Within DFT (r2SCAN), BaRuGe<sub>3</sub> in I4mm is found to have a mean imaginary dielectric constant ε₂ due to interband transitions at wavelengths of 800 to 2500 nm of 41. Within DFT (r2SCAN), K<sub>2</sub>PmTbO<sub>4</sub> in P2/m is found to have an energy separation between the two highest valence bands of 0.00 eV. La5RhAg2 in Pnma was studied in DFT (r2SCAN), where its mean Bader charge on lanthanum atoms equals 1.02 e, its mean Bader charge on rhodium atoms equals -1.96 e and its mean Bader charge on silver atoms equals -1.58 e. K<sub>2</sub>LiZnF<sub>6</sub> in Fm-3m was studied in DFT (r2SCAN), where its reflectance at 450 nm equals 7 %, its reflectance at 550 nm equals 4 %, its reflectance at 633 nm equals 0.0 % and its reflectance at 650 nm equals 0.0 %. Within DFT (r2SCAN), Ce<sub>4</sub>N<sub>2</sub>Se<sub>3</sub> in Pnma is found to have a DOS effective mass m<sub>d</sub>* of the conduction band of 1.9 m_e, a 300 K effective density of conduction-band states N<sub>C</sub> of 6.7e+19 cm^-3, a CB1–CB2 separation within the CBM spin channel of 0.00 eV, an energy distance to the bottom of the conduction band of opposite spin of 0.21 eV, a DOS effective mass m*<sub>DOS</sub> (holes) of 18 m_e and a hole effective density of states (Nv) at room temperature of 2e+21 cm^-3. K3SbBr6 in P21/c was studied in r2SCAN+rVV10, where its effective electron mass in the b direction equals 1.1 m_e, its electron effective mass at 3° from the a axis equals 2.6 m_e and its electron mass 3° off the ab-plane normal equals 5.2 m_e. MnNi<sub>4</sub>Ir in Cmmm was studied in DFT (r2SCAN), where its unsigned on-site spin magnetic moment (Mn, w/ SOC) equals 3.47 Bohr magnetons, its unsigned on-site spin magnetic moment (Ni, w/ SOC) equals 0.74 Bohr magnetons, its unsigned on-site spin magnetic moment (Ir, w/ SOC) equals 0.35 Bohr magnetons and its total spin mag. moment incl. SO coupling equals 6.54 μB per formula unit. Mg<sub>2</sub>InN in Cmcm was studied in DFT (r2SCAN), where its average Bader volume of Mg equals 6.0 Å³, its average Bader volume of In equals 33.8 Å³ and its average Bader volume of N equals 21.3 Å³. Within r2SCAN+U, SrNi3Rh4O12 in Im-3 is found to have a cell volume per atom of 10.4 Å³/atom. CrTi4Se8 in C2/m was studied in DFT (r2SCAN), where its shortest Ti–Se distance equals 2.52 angstrom and its shortest Cr–Se distance equals 2.59 angstrom. Within DFT (r2SCAN), Ca3Ag2Ge2 in Pbcm is found to have an average Bader volume of Ca of 15.1 Å³, an average Bader volume of Ag of 26.3 Å³ and an average Bader volume of Ge of 33.2 Å³. Within r2SCAN+rVV10, Eu<sub>4</sub>OBr<sub>6</sub> in P6<sub>3</sub>mc is found to have a 5d-projected electron count per Eu site in the occupied bands of 0.9, a VBM-referenced center of mass of the occupied Eu 5d partial DOS of -5.32 eV, a 4f-projected electron count per Eu site in the occupied bands of 7.0, a VBM-referenced center of mass of the occupied Eu 4f partial DOS of -0.22 eV, a 2p-projected electron count per O site in the occupied bands of 4.8 and a VBM-referenced center of mass of the occupied O 2p partial DOS of -4.46 eV. Mg<sub>2</sub>ZnCrN<sub>4</sub> in I-42m was studied in DFT (r2SCAN), where its main component V<sub>zz</sub> of the EFG tensor at Mg equals -0.71 ×10²¹ V/m², its EFG asymmetry (Mg) equals 0.00, its magnitude of the Mg quadrupole coupling constant equals 3.40 MHz, its Mg NQR frequency ν<sub>NQR</sub> (highest line) equals 1.02 MHz, its main component V<sub>zz</sub> of the EFG tensor at Zn equals 4.88 ×10²¹ V/m² and its EFG asymmetry (Zn) equals 0.00. Within r2SCAN+rVV10, NaB(OH)<sub>4</sub> in P2<sub>1</sub>/c is found to have a 1s-projected electron count per H site in the occupied bands of 0.4, a VBM-referenced center of mass of the occupied H 1s partial DOS of -5.78 eV, a 2p-projected electron count per B site in the occupied bands of 1.1, a VBM-referenced center of mass of the occupied B 2p partial DOS of -5.08 eV, a 2p-projected electron count per O site in the occupied bands of 5.0 and a VBM-referenced center of mass of the occupied O 2p partial DOS of -2.70 eV. Within r2SCAN+U, Tb<sub>2</sub>CuGe<sub>4</sub>O<sub>12</sub> in P-1 is found to have a cell volume per atom of 13.3 Å³/atom. Experiment gives it a volume of 13.33 Å³/atom (diffraction). Hf<sub>3</sub>NiAu<sub>2</sub>Al<sub>3</sub> in P-62m was studied in DFT (r2SCAN), where its plasma energy ħω_p equals 2.62 eV, its square root of the mean-square Fermi velocity equals 3.70 ×10⁵ m/s, its figure of merit ρ<sub>0λ</sub> equals 28.4 ×10⁻¹⁶ Ω m², its plasma frequency along the direction where it is lowest equals 1.99 eV, its ω<sub>p</sub>,max equals 3.57 eV and its product of resistivity and electron mean free path along the most favourable axis equals 16.2 ×10⁻¹⁶ Ω m². Within DFT (r2SCAN), RuIr2Cu in P4/mmm is found to have a plasma energy ħω_p of 7.04 eV, a square root of the mean-square Fermi velocity of 5.54 ×10⁵ m/s, a figure of merit ρ<sub>0λ</sub> of 5.92 ×10⁻¹⁶ Ω m², a plasma frequency along the direction where it is lowest of 5.90 eV, an ω<sub>p</sub>,max of 7.55 eV and a product of resistivity and electron mean free path along the most favourable axis of 5.09 ×10⁻¹⁶ Ω m². Within DFT (r2SCAN), La2Zn4Al3Ge in P-4m2 is found to have an ε<sub>2</sub> at 3 eV excluding the intraband (Drude) term of 17 and an ε<sub>2</sub> at 5 eV excluding the intraband (Drude) term of 7.5. Within r2SCAN+rVV10, SrAg2SnSe4 in I222 is found to have a m<sub>h</sub>* along b of 0.25 m_e, a m<sub>h</sub>* along a of 0.29 m_e and a m*<sub>h</sub>,∥c of 0.87 m_e. Within r2SCAN+rVV10, LaPuNIBr<sub>2</sub> in C2/m is found to have a mean Bader charge on lanthanum atoms of 1.91 e, a mean Bader charge on plutonium atoms of 1.80 e, a mean Bader charge on nitrogen atoms of -1.68 e, a mean Bader charge on iodine atoms of -0.66 e and a mean Bader charge on bromine atoms of -0.68 e. Within DFT (r2SCAN), UAsSe in P4/nmm is found to have an unsigned on-site spin magnetic moment (U, w/ SOC) of 2.26 Bohr magnetons and a total spin mag. moment incl. SO coupling of 2.48 μB per formula unit. Within r2SCAN+rVV10, K<sub>2</sub>UO<sub>2</sub>I<sub>4</sub> in C2/m is found to have an energy above the hull (EAH) of 83 meV/atom, a cohesive energy of 4.07 eV/atom, a density of 4.58 g/cm^3 and a formation energy with SOC of -1.924 eV/atom. Within DFT (r2SCAN), Ti<sub>3</sub>AlB<sub>4</sub> in Pmmm is found to have an unscreened Drude ħω_p of 3.22 eV, a minimum unscreened plasma energy over polarizations of 2.65 eV, a lowest plasmon energy ħω_pl of 21.35 eV, an opaque-surface solar absorptance α<sub>sol</sub> of 46 %, a luminous transmittance T<sub>lum</sub> for a 10 nm thin film of 25 % and a width of the hyperbolic region of 0.00 eV. BiCuO<sub>3</sub> in Pnma was studied in DFT (r2SCAN), where its 6s-projected electron count per Bi site in the occupied bands equals 1.7, its VBM-referenced center of mass of the occupied Bi 6s partial DOS equals -8.16 eV, its 6p-projected electron count per Bi site in the occupied bands equals 1.4, its VBM-referenced center of mass of the occupied Bi 6p partial DOS equals -3.33 eV, its 3d-projected electron count per Cu site in the occupied bands equals 9.0 and its VBM-referenced center of mass of the occupied Cu 3d partial DOS equals -3.40 eV.